## AgAl (Cmme)
BEEF-vdW results
volume: 17.3 A^3/atom
measured: AgAl (R-3m): volume 17.18 Å³/atom (diffraction)

## Ga$_{4}$AlN$_{2}$P$_{3}$ (R3m)
rMGGAC results
DOS within ~0.2 eV of E$_{F}$: 0.024 states/eV per atom

## Ba$_{3}$Hf$_{2}$O$_{7}$ (I4/mmm), (100) plane strained biaxially by -0.75%
evGW0@r2SCAN results
computed bandgap energy: 5.05 eV

## LiTlO2 (P3m1)
DFT (PBEsol) results
remark: doubtful
static dielectric constant κ: 17.2

## Hg$_{2}$SnSiP$_{4}$ (I$\bar{4}$)
r2SCANh results
computed bandgap energy: 1.33 eV

## InCdBiCl$_{6}$ (P312)
PET-OMAD-S (machine-learned potential) results
elastic stiffness c44: 6.36 GPa
ν$_{H}$: 0.367
longitudinal sound speed in the polycrystalline material: 2.502 km s⁻¹
transverse elastic wave velocity in the polycrystal: 1.147 km s⁻¹
Debye temperature (elastic): 122.6 K

## MgRhCu$_{2}$ (I4/mmm)
DFT (PBEsol) results
Debye temperature (elastic): 317.9 K

## HfTiZrSn (P4mm)
r2SCAN meta-GGA results
ΔE$_{f}$: -0.21 eV per atom

## Zr$_{2}$NiPb (P2$_{1}$/m), lattice fixed to that of Zr$_{2}$NiGe
DFT (PBEsol) results
DOS within ~0.2 eV of E$_{F}$: 0.974 states/eV per atom

## CdZn$_{3}$STe$_{3}$ (R3m)
DFT-LDA results
hole effective mass (harmonic mean over directions): 0.193 m₀
isotropic shear modulus μ (Hill approximation): 23.76 GPa
Hill-averaged Young's modulus: 62.64 GPa
elastic stiffness c11: 93.07 GPa
elastic stiffness c12: 39.24 GPa

## YScAg$_{2}$ (Fm$\bar{3}$m)
vdW-DF3-opt2 results
DOS within ~0.2 eV of E$_{F}$: 0.747 states/eV per atom
Fermi-surface average of v$_{F}$: 4.264 10⁵ m/s

## TaTiFe4 (F-43m), on the lattice of HfTiFe4
SevenNet-0 (machine-learned potential) results
remark: without LO-TO splitting
highest optical phonon frequency at Γ: 296 1/cm

## Hf$_{5}$Ag (P4/mmm)
MACE-MPA-0 (machine-learned potential) results
isotropic shear modulus μ (Hill approximation): 40.03 GPa
Hill-averaged Young's modulus: 107.4 GPa
elastic stiffness c11: 179.4 GPa
elastic stiffness c12: 66.92 GPa
elastic stiffness c13: 100.1 GPa
elastic stiffness c33: 128.0 GPa

## NbTaCr (Imma)
DFT (PBEsol) results
DOS within ~0.2 eV of E$_{F}$: 0.546 states/eV per atom
isotropic shear modulus μ (Hill approximation): 77.88 GPa
Hill-averaged Young's modulus: 208.3 GPa
ν$_{H}$: 0.337
longitudinal sound speed in the polycrystalline material: 5.310 km s⁻¹
transverse elastic wave velocity in the polycrystal: 2.631 km s⁻¹

## LaZnGe (Imma)
MACE-MPA-0 (machine-learned potential) results
isotropic shear modulus μ (Hill approximation): 34.03 GPa
Hill-averaged Young's modulus: 86.23 GPa
ν$_{H}$: 0.267
longitudinal sound speed in the polycrystalline material: 4.077 km s⁻¹
transverse elastic wave velocity in the polycrystal: 2.299 km s⁻¹
Debye temperature (elastic): 264.7 K

## MnAl$_{2}$Te$_{4}$ (I$\bar{4}$2m), strained +3.38% in shear between [001] and [110]
GW (G₀W₀@r2SCAN) results
computed bandgap energy: 2.44 eV